crystal & symmetry & system & theory & remark & result & experiment \\
\hline
zinc-blende aluminum antimonide & - & (001) in-plane biaxial strain of +1% & SCAN & - & volume 29.7 Å³/atom & unstrained AlSb (F-43m): volume = 28.86 Å³/atom (diffraction) \\
rhombohedral perovskite cesium germanium iodide & - & - & GGA-PBEsol & doubtful & mean electronic relative permittivity 7.989; long-wavelength refractive index (mean over directions) 2.826 & - \\
Cu & Im-3m & - & PBE+D3(BJ) & - & density of states within about 0.2 eV of the Fermi level 0.287 states/eV per atom; mean Fermi velocity 12.16 10⁵ m/s & - \\
Pt3 S1 Se4 Te1 & - & two-dimensional (2D) nanosheet, +0.8% uniaxial strain along the shortest lattice vector & SCAN & doubtful & electron affinity 4.57 eV & - \\
WS2 & P63/mmc & +3.6% biaxial strain in the (0001) plane, other dimensions held & PBE+D3(BJ) & - & electron effective mass 0.41 m_e & - \\
Cu$_5$ZnO$_6$ & P$\bar{3}$m1 & - & SevenNet-0 (machine-learned potential) & without LO-TO splitting & highest zone-center phonon 427 cm-1 & - \\
NiPdSi2 & P21/m & - & DFT-LDA & - & volume 13.0 Å³/atom & - \\
Ta$_6$NbC$_7$ & R$\bar{3}$m & at a pressure of 3 GPa & r²SCAN & - & volume 11.1 Å³/atom & - \\
ordered Hf$_{0.5}$Ti$_{0.5}$Ge & Pmma & -3.6% [001] uniaxial strain & GGA-PBEsol & - & lattice constant a 7.659 Å; lattice constant b 3.810 Å; lattice constant c 4.556 Å; density 9.283 g/cm³; mean distance to the nearest neighbour 2.701 Å; shortest distance from Ti to its first shell of neighbours 2.701 Å & - \\
In$_4$PAs$_2$Sb & R3m & (0001) in-plane biaxial strain of -2.25%, no out-of-plane cell relaxation & GFN1-xTB (tight binding) & - & energy relative to the unstrained cell 11.61 meV/atom; mean in-plane stress, positive in tension -2.991 GPa & - \\
Y$_3$Si$_6$N$_{11}$ & P4bm & +2% [001] uniaxial strain & MACE-MPA-0+D3(BJ) (machine-learned potential) & - & energy relative to the unstrained cell 4.139 meV/atom; uniaxial stress, positive in tension 5.592 GPa & - \\
Na$_2$Hf$_2$O$_5$ & P4/mmm & - & RPBE & doubtful: it includes the strain energy of another functional's geometry & formation energy -2.57 eV/atom & - \\
Mg$_3$InGaO$_6$ & R3m & uniaxial [0001] strain of -4.5%, laterally clamped & GGA-PBEsol & - & energy relative to the unstrained cell 18.45 meV/atom; uniaxial stress, positive in tension -11.04 GPa & - \\
lanthanum scandate & C2/m & (100) in-plane biaxial strain of -0.5% & MACE-MPA-0 (machine-learned potential) & - & energy relative to the unstrained cell 0.497 meV/atom; mean in-plane stress, positive in tension -0.966 GPa & - \\
molybdenum phosphide & P$\bar{6}$m2 & (0001) in-plane biaxial strain of +3.6% & GGA-PBEsol & - & density of states within about 0.2 eV of the Fermi level 0.498 states/eV per atom; mean Fermi velocity 5.171 10⁵ m/s; energy relative to the unstrained cell 41.94 meV/atom; mean in-plane stress, positive in tension 12.49 GPa & - \\
SrNiO$_2$ & Pnma & lattice fixed to that of SrZnO$_2$ & GGA-PBEsol & - & density of states within about 0.4 eV of the Fermi level 0.448 states/eV per atom; spin polarisation near the Fermi level -57.58 %; largest spin moment on one atom 1.413 μB & - \\
B6P & R-3m & +1% biaxial strain in the (10-10) plane & GGA-PBEsol & without LO-TO splitting & highest zone-center phonon 1037 cm-1 & - \\
W$_2$Ti$_2$S$_7$Se & Pm & - & GFN1-xTB (tight binding) & - & volume 17.0 Å³/atom & - \\
K$_2$SbNbO$_6$ & Pm & strained +1.5% in shear between [100] and [010] & PBE0@PBE & - & calculated band gap 3.22 eV & - \\
HfTaCN & R3m & - & DFT-LDA & - & formation energy -1.37 eV/atom & - \\
Cu$_3$Sc$_2$AlO$_6$ & C2/m & - & SevenNet-0 (machine-learned potential) & - & shear modulus (Hill average) 50.29 GPa; Young's modulus (Hill average) 134.6 GPa; Poisson's ratio (Hill average) 0.338; longitudinal speed of sound in a polycrystal 6.678 km/s; transverse speed of sound in a polycrystal 3.301 km/s; elastic Debye temperature 480.6 K & - \\
MnAl$_3$O$_6$ & R3 & - & GGA-PBEsol & - & density of states within about 0.2 eV of the Fermi level 0.438 states/eV per atom; spin polarisation near the Fermi level 100 %; largest spin moment on one atom 3.583 μB & - \\
Mg$_2$CdGe$_3$O$_6$ & Cm & - & rSCAN & doubtful: it includes the strain energy of another functional's geometry & formation energy -1.73 eV/atom & - \\
Fe$_2$CoPdNi$_4$ & Pmmm & - & SevenNet-0 (machine-learned potential) & - & formation energy 0.01 eV/atom & - \\